Calculations on Li₃CuO₂F₂ (space group Cmmm) with r2SCAN yield a nearest-neighbour Cu–O distance of 1.83 Å and a nearest-neighbour Li–F distance of 1.97 Å.
Calculations on Rb₆HgSe₄ (space group P6₃mc) with HSE06 yield a computed minimum direct band gap of 2.19 eV, a computed band-gap energy (incl. SOC) of 2.10 eV and a computed spin-orbit-corrected direct band-gap energy of 2.10 eV.
Calculations on Ba3Cu2Sb4 (space group C2/m) with r2SCAN+rVV10 yield a shear modulus of 22.7 GPa, a Young's modulus of elasticity of 57.6 GPa, a Poisson's ratio of 0.27, a theoretical density of 6.02 g/cc, a B of 39.3 GPa and an AU of 0.39.
Calculations on Cr₈P₅ (space group Amm2) with r2SCAN yield a cell volume per atom of 13.6 Å³ per atom.
Calculations on NaTl₃W₂O₈ (space group P3̄m1) with r2SCAN+SOC yield a hole-band spin splitting of 0.00 meV, a linear-in-k valence-band spin-splitting parameter of 0.00 eV Å, a spin-orbit-induced spin splitting in the conduction band of 0.00 meV and a spin-splitting coefficient α for conduction electrons of 0.00 eV Å.
With r2SCAN+U, we obtain for Sr₂FeSnO₆ (space group P4/mmm) a mean net atomic charge of Sr from Bader analysis of 1.64 e, a mean net atomic charge of Fe from Bader analysis of 1.99 e, a mean net atomic charge of Sn from Bader analysis of 2.60 e and a mean net atomic charge of O from Bader analysis of -1.31 e.
Calculations on La₂Rh₃Al₉ (space group Cmcm) with r2SCAN yield an ωp of 2.79 eV, a root-mean-square Fermi velocity of 3.52 ×10⁵ m/s, a ρλ of 24.2 ×10⁻¹⁶ Ω m², a lowest plasma frequency ωp of 2.10 eV, a highest plasma frequency ωp in any direction of 3.28 eV and a ρλ product along the best axis of 18.4 ×10⁻¹⁶ Ω m².
With r2SCAN+rVV10, we obtain for Y8Sb3PTe4 (space group R-3m) an Y 4d partial density of states at the Fermi level per eV per Y atom of 0.73, a Sb 5s partial density of states at the Fermi level per eV per Sb atom of 0.004, a Sb 5p partial density of states at the Fermi level per eV per Sb atom of 0.090, a P 3p partial density of states at the Fermi level per eV per P atom of 0.053, a Te 5s partial density of states at the Fermi level per eV per Te atom of 0.005 and a Te 5p partial density of states at the Fermi level per eV per Te atom of 0.093.
Calculations on K₄Ba₂SnP₄ (space group Cc) with r2SCAN+rVV10 yield a cell volume per atom of 32.3 Å³ per atom.
Calculations on Au₄In₂Bi (space group C2/c) with r2SCAN yield an Au 5d partial density of states at the Fermi level per eV per Au atom of 0.086, an In 5s partial density of states at the Fermi level per eV per In atom of 0.12, an In 5p partial density of states at the Fermi level per eV per In atom of 0.34, a Bi 6s partial density of states at the Fermi level per eV per Bi atom of 0.025 and a Bi 6p partial density of states at the Fermi level per eV per Bi atom of 0.72.
With r2SCAN, we obtain for ReGe₂ (space group C2/m) a σ_abs/V for a small spherical nanoparticle in water at λ = 400–700 nm of 5.8 μm²/μm³ and a σ_abs/V for a small spherical nanoparticle in water at λ = 700–1350 nm of 4.1 μm²/μm³.
With r2SCAN, we obtain for MoIr₃ (space group Pmmn) a per-atom electron population of the occupied Mo(4d) states of 5.2, an occupied Mo 4d band center relative to the Fermi level of -3.67 eV, a per-atom electron population of the occupied Ir(5d) states of 7.8 and an occupied Ir 5d band center relative to the Fermi level of -4.03 eV.
With r2SCAN shifted to the HSE06 gap, we obtain for SrDy₂O₄ (space group Pnma) a long-wavelength refractive index of 1.92, a high-frequency dielectric constant of 3.68, an index of refraction at 589 nm of 1.95, a birefringence in the long-wavelength limit of 0.036, a birefringence (λ = 589 nm) of 0.039 and an Abbe value of 45.
With r2SCAN, we obtain for Rh₃IrIn₄ (space group P4/mmm) a σ_abs/V for a small spherical nanoparticle in water at λ = 400–700 nm of 19 μm²/μm³ and a σ_abs/V for a small spherical nanoparticle in water at λ = 700–1350 nm of 6.7 μm²/μm³.
With HSE06, we obtain for MgSb₂F₁₂ (space group C2) a computed energy band gap of 6.90 eV.
Calculations on NbMoB (space group Cmcm) with r2SCAN yield a mean net atomic charge of Nb from Bader analysis of 1.17 e, a mean net atomic charge of Mo from Bader analysis of -0.13 e and a mean net atomic charge of B from Bader analysis of -1.04 e.
Calculations on K₂LiCrH₆ (space group P3̄m1) with HSE06 yield a computed energy band gap of 4.76 eV.
With r2SCAN, we obtain for TiFe₁₄Al (space group Cmmm) a m(Ti) of -1.03 μB and a m(Al) of -0.13 μB.
With r2SCAN, we obtain for SrRhPt (space group Imma) a computed band-gap energy (incl. SOC) of 0.00 eV.
With r2SCAN, we obtain for Ti₅Co₄Au (space group P4/mmm) a shear modulus of 72.2 GPa, a Young's modulus of elasticity of 188 GPa, a Poisson's ratio of 0.30, a theoretical density of 7.94 g/cc, a B of 157 GPa and an AU of 0.17.
With r2SCAN, we obtain for Ca2Rh4AgSb3 (space group P-4m2) an elastic stiffness C11 of 132 GPa, an elastic stiffness C12 of 83.2 GPa, an elastic stiffness C13 of 106 GPa, an elastic stiffness C33 of 164 GPa, an elastic stiffness C44 of 32.0 GPa and an elastic stiffness C66 of 38.4 GPa.
With r2SCAN, we obtain for Zr2Ir2Au (space group P4/mbm) a mean interband ε″ (800–2500 nm) of 41.
With r2SCAN+rVV10, we obtain for Ac₄AuS₇ (space group C2/m) a daylight transmittance of a 10 nm film of 83 %, a hyperbolic bandwidth of 1.05 eV and a mean interband ε″ (800–2500 nm) of 0.01.
With r2SCAN, we obtain for TlV₃S₅ (space group C2/m) a Tl 6s partial density of states at the Fermi level per eV per Tl atom of 0.003, a Tl 6p partial density of states at the Fermi level per eV per Tl atom of 0.010, a V 3d partial density of states at the Fermi level per eV per V atom of 0.34 and a S 3p partial density of states at the Fermi level per eV per S atom of 0.066.
Calculations on Ir₂ZnGa₂ (space group P4/mbm) with r2SCAN yield a mean Ir Bader volume of 19.5 Å^3, a mean Zn Bader volume of 13.2 Å^3 and a mean Ga Bader volume of 11.0 Å^3.
With r2SCAN, we obtain for NbMnAs (space group Pnma) a Vzz at the Nb nucleus of -2.76 ×10²¹ V/m², an EFG asymmetry parameter η at the Nb site of 0.04, a Nb quadrupolar coupling constant CQ (absolute value) of 21.3 MHz, a highest Nb NQR frequency of 3.56 MHz, a Vzz at the Mn nucleus of 2.73 ×10²¹ V/m² and an EFG asymmetry parameter η at the Mn site of 0.63.
In the lab, Au (Fm-3m) shows a longitudinal speed of sound of 3.24 km/s (approximate), a transverse speed of sound of 1.2 km/s (polycrystal, 295 K), a mean speed of sound of 1.362 km/s (Debye average of CRC Handbook measured speeds) and a Debye temperature of 165 K (low-temperature value). With r2SCAN, we obtain for hcp Au (space group P6₃/mmc) (remark: metallic, and in good metals electrons carry most of the heat) an electron thermal conductivity ke at 300 K (WF law) of 210 W/(m K), a K/μ of 6.51, a P-wave velocity VP of 3.14 km/s, a sound velocity vT (shear mode) of 1.12 km/s, a Debye sound velocity vD of 1.28 km/s, a Debye temperature of 146 K and a minimal lattice thermal conductivity (k_min) of 0.44 W/(m K).
With r2SCAN, we obtain for YAg₂GaS₄ (space group P1) a per-atom electron population of the occupied Ag(4d) states of 9.8, an occupied Ag 4d band centre relative to the VBM of -3.35 eV, a per-atom electron population of the occupied Y(4d) states of 1.7, a per-atom electron population of the occupied Ga(4s) states of 1.0, an occupied Ga 4s band centre relative to the VBM of -8.00 eV and a per-atom electron population of the occupied Ga(4p) states of 1.7.
With r2SCAN, we obtain for ThCr2Si2-type NpCo₂Si₂ a per-atom electron population of the occupied Np(6d) states of 2.8, an occupied Np 6d band center relative to the Fermi level of -3.25 eV, a per-atom electron population of the occupied Np(5f) states of 4.0, an occupied Np 5f band center relative to the Fermi level of -0.67 eV, a per-atom electron population of the occupied Co(3d) states of 8.0 and an occupied Co 3d band center relative to the Fermi level of -2.03 eV.
Calculations on Y5RhGa2 (space group Pbam) with r2SCAN yield a hyperbolic bandwidth of 0.00 eV and a mean interband ε″ (800–2500 nm) of 34.
Calculations on SrFeNiP₂ (space group I4̄m2) with r2SCAN yield a shear modulus of 45.7 GPa, a Young's modulus of elasticity of 115 GPa, a Poisson's ratio of 0.26, a theoretical density of 5.11 g/cc, a B of 77.0 GPa and an AU of 0.66.
Calculations on Yb₂Mn₁₂P₇ (space group P6̄) with r2SCAN yield a per-atom electron population of the occupied Yb(5d) states of 2.3, a per-atom electron population of the occupied Yb(4f) states of 13.7, an occupied Yb 4f band center relative to the Fermi level of -0.45 eV, a per-atom electron population of the occupied Mn(3d) states of 5.8, an occupied Mn 3d band center relative to the Fermi level of -2.81 eV and a per-atom electron population of the occupied P(3p) states of 4.0.